We ran MACE-MPA-0 (machine-learned potential) on Pb3ZrTi2O9 (P4mm) (+2.4% uniaxial strain along [001]) and found that its atomic volume is 14.9 Å3/atom. We ran DFT (PBE) on Cs4MnAs2Cl12 (R-3m) and found that its largest local spin magnetic moment μ_spin is 4.221 Bohr magnetons. When a sheet of SnCuO2 (+1.2% uniaxial strain in its plane, at right angles to a shortest lattice vector) is calculated with revPBE+D3(BJ)+U, the calculated bandgap is 0.00 eV. We ran revPBE on SiGe (R-3m) (+1.5% uniaxial deformation along [0001], cell otherwise fixed) and found that its me* is 0.19 m_e. When CsInMoWO8 (P3m1) is calculated with DFT (PBE) (remark: doubtful), the hole effective mass mh* harmonically averaged over directions is 3.555 m_e. When Cd3HgTe4 (Cm) (biaxially strained by -1% in the (100) plane) is calculated with HSE06@PBE, the calculated bandgap is 1.02 eV. In experiments on Cd0.75Hg0.25Te (alloy, F-43m), the optical gap is 1.15 eV (film, electrodeposited as x = 0.72, annealed at 300 C with Hg loss, optical absorption). We ran DFT (PBEsol) on Pd3P (I-4) and found that its DOS near EF (about ±0.4 eV) is 0.404 states/eV per atom. We ran DFT-LDA on Ta2O5 (Cmmm) (-1.6% biaxial strain in the (001) plane) and found that its atomic volume is 13.2 Å3/atom. As measured, unstrained Ta2O5 (Pmmm) has a volume of 12.73 Å³/atom (diffraction). When CsInMoS4 (F-43m) is calculated with HSEsol, the calculated bandgap is 1.43 eV. When Ca2WN2 (C2/m) (biaxially strained by +3% in the (100) plane) is calculated with DFT (PBE), the DOS near EF (about ±0.2 eV) is 0.428 states/eV per atom, the strain energy is 14.43 meV/atom and the mean in-plane stress (negative in compression) is 4.426 GPa. We ran DFT (PBEsol) on Mg2CdCaTe4 (Cm) (remark: doubtful) and found that its hole effective mass mh* harmonically averaged over directions is 0.612 m_e. When PbSiGe2 (R3m) is calculated with LAK, the DOS near EF (about ±0.2 eV) is 0.095 states/eV per atom. We ran PBE+D3(BJ) on Mo2Se3Te (P3m1) and found that its unit cell dimension a is 3.331 Å, its lattice parameter c is 12.96 Å, its volumetric mass density is 7.417 g/cc, its average nearest-neighbour interatomic distance is 2.562 Å, its shortest Se–X distance (X in the first shell) is 2.528 Å and its maximum first-shell bond length around selenium is 2.540 Å. When Ho5Ni2Sb (I4/mcm) is calculated with DFT (PBE), the ΔHf is -0.55 eV atom⁻¹. We ran DFT (PBE) on HfWO4 (Pc) (-2.25% biaxial strain in the (100) plane, other dimensions held) and found that its average nearest-neighbour interatomic distance is 1.979 Å, its shortest Hf–X distance (X in the first shell) is 2.017 Å and its maximum first-shell bond length around hafnium is 2.524 Å. When NbTiSi4 (C2/m) (biaxially strained by -0.75% in the (001) plane) is calculated with DFT-LDA, the DOS near EF (about ±0.4 eV) is 0.383 states/eV per atom, the strain energy is 1.483 meV/atom and the mean in-plane stress (negative in compression) is -2.079 GPa.